AgCrSeTe in Cm was studied in LDA, where its largest spin moment on one atom equals 2.744 μB. Fe2TeSO8F2 in C2 was studied in PBE, where its largest spin moment on one atom equals 4.118 μB. N at the O position (N_O) (next to 1 Ti and 1 Zr) in barium zirconium titanium oxide Ba2ZrTiO6 in P4mm (16.7% N) was studied in PBE (remark: doubtful), where its largest spin moment on one atom equals 0.501 μB. A nanosheet of molysite (iron trichloride) (2 layers) was studied in rev-vdW-DF2 (remark: not the ground state), where its largest spin moment on one atom equals 3.841 μB. Mg3CoSi2O8 in Pmc21 was studied in WC, where its largest spin moment on one atom equals 2.537 μB. half-Heusler GdPtBi was studied in r2SCAN (remark: doubtful), where its largest spin moment on one atom equals 6.819 μB. Experiment gives GdPtBi (F-43m) an ordered moment of 7.6 μB (half-Heusler (MgAgAs type), for Gd, 0 K, neutron powder diffraction). Within r2SCAN, BiFeO2S in P4mm is found to have a largest spin moment on one atom of 3.684 μB. Within PBEsol, CoZnSiO4 in Imma is found to have a largest spin moment on one atom of 2.487 μB. Within r2SCAN, rutile-type cobaltous fluoride is found to have a largest spin moment on one atom of 2.603 μB. Experimentally, CoF2 (P42/mnm) has an ordered moment of 2.57 μB (rutile, powder, for Co, neutron diffraction). A neutral missing As atom (v_As) in ordered GaP0.5As0.5 in P3m1 (36-atom cell) was studied in HSE03, where its largest spin moment on one atom equals 0.088 μB. The (100) surface of GdScO3 in Pnma (11.5 Å film) was studied in PBE, where its largest spin moment on one atom equals 6.805 μB. Within PBE, a neutral missing O atom (Va_O) (site 8 of 8) in tantalum niobium vanadium oxide TaNbV2O10 in Pm (28-atom cell) is found to have a largest spin moment on one atom of 1.093 μB. Within r2SCAN, a neutral missing As atom (v_As) in ordered AlP0.5As0.5 in P3m1 (under +1.2% of biaxial strain in the (0001) plane, 36-atom cell) is found to have a largest spin moment on one atom of 0.065 μB. Li4Mn3FeAs4O16 in Pm was studied in HSE06 (remark: not the ground state), where its largest spin moment on one atom equals 4.612 μB. Within vdW-DF-cx, a nanosheet of CdCl2-type cobaltous chloride (2 layers) is found to have a largest spin moment on one atom of 2.459 μB. the magnesium chromium selenide MgCr2Se4 in Fd-3m was studied in PBEsol+U, where its largest spin moment on one atom equals 3.397 μB.